{"compound": "ScNiAs", "space_group": "Pnma", "method": "PBE", "cell volume per atom [Å^3/atom]": 15.4}
{"compound": "ErIrGe", "space_group": "Pnma", "method": "PBE", "cell volume per atom [Å^3/atom]": 18.6}
{"compound": "Heusler NdAu2In", "method": "r2SCAN+rVV10", "cell volume per atom [Å^3/atom]": 21.9, "lab value": "volume 21.71 Å³/atom (diffraction)"}
{"compound": "ferroelectric RDP (RbH2PO4)", "method": "r2SCAN", "cell volume per atom [Å^3/atom]": 13.3, "lab value": "volume 13.04 Å³/atom (diffraction)"}